Computed values

Sr5CaNi3Si9 in Amm2 by SevenNet-l3i5 (machine-learned potential) → atomic volume 22 A^3/atom
Fe5NiAl6 in Cmmm by PET-OMat-S (machine-learned potential) → atomic volume 12 A^3/atom
Sc3RuGa2Zn3 in P-62m by HISS → atomic volume 17 A^3/atom
Cd4TeS2Se in Cm by r2SCAN meta-GGA → atomic volume 29 A^3/atom
Sc3IrRh2Sn3 in P-62m by DFT (PBEsol) → atomic volume 19 A^3/atom
InAl4PSb4 in I-4 by DFT (PBEsol) → atomic volume 28 A^3/atom
AgAl6 in R-3m by EAM (force field) → atomic volume 17 A^3/atom
HfS2 in Fd-3m by WC → atomic volume 22 A^3/atom
Y4Ga3Au in Cm by PET-OMAD-S (machine-learned potential) → atomic volume 23 A^3/atom
NaAg3ZrSeS3 in R3m by Hartree-Fock → atomic volume 33 A^3/atom
HgZn2Te3 in Cc by Stillinger-Weber (force field) → atomic volume 30 A^3/atom
AgCu3 in P4/nmm by r2SCAN meta-GGA → atomic volume 13 A^3/atom
La2AsBi in C2/m by SevenNet-l3i5 (machine-learned potential) → atomic volume 33 A^3/atom
Ni3Si4 in C2/m by r2SCAN meta-GGA → atomic volume 12 A^3/atom
V2MoSi in Ama2 by PET-MAD-S 1.6 (machine-learned potential) → atomic volume 13 A^3/atom
Ti2PdCu2 in P4/nmm by r2SCAN meta-GGA → atomic volume 14 A^3/atom
YGaSc4Al4N10 in C2 by PET-MAD-S 1.6+D3(BJ) (machine-learned potential) → atomic volume 10 A^3/atom
Cd5ZnS4TeSe in Pm by PET-OMat-S (machine-learned potential) → atomic volume 27 A^3/atom
Au3Al in Fmmm by optPBE-vdW → atomic volume 17 A^3/atom
BaZrO3 in I4/mcm by rigid-ion Morse (force field) (remark: doubtful) → atomic volume 15 A^3/atom; vs measured: BaZrO3 (Pm-3m): volume = 14.73 Å³/atom (diffraction)
tetragonal SrZrO3 in I4/mcm by rigid-ion Morse (force field) → atomic volume 14 A^3/atom; vs measured: SrZrO3 (Pnma): volume = 13.79 Å³/atom (diffraction)
Pt6Ga8Ge in R-3 by DFT (PBEsol) → atomic volume 16 A^3/atom
ThPt2B2C in I4/mmm by r2SCAN meta-GGA → atomic volume 13 A^3/atom
TiNbMoAl in P4mm by r2SCAN+D3(BJ)-ATM+SOC → atomic volume 16 A^3/atom
CsAlTe2 in C2/c by DFT (PBEsol) → atomic volume 40 A^3/atom
HfSnGe2O8 in Cmmm by r2SCAN meta-GGA → atomic volume 11 A^3/atom
ZnSc2SnN4 in Pm by DFT-LDA → atomic volume 14 A^3/atom
SnS in P2_12_12_1 by DFT (PBEsol) → atomic volume 24 A^3/atom; vs measured: SnS (Pnma): volume = 24.31 Å³/atom (diffraction)
V5Sn in Cmmm by DFT (PBEsol) → atomic volume 14 A^3/atom
Y5Ru4Ni in P4/mmm by SevenNet-l3i5 (machine-learned potential) → atomic volume 20 A^3/atom
Y3PtPd2In3 in P-62m by DFT (PBEsol) → atomic volume 21 A^3/atom
Cd4ZnSe2Te3 in Imm2 by r2SCAN meta-GGA → atomic volume 31 A^3/atom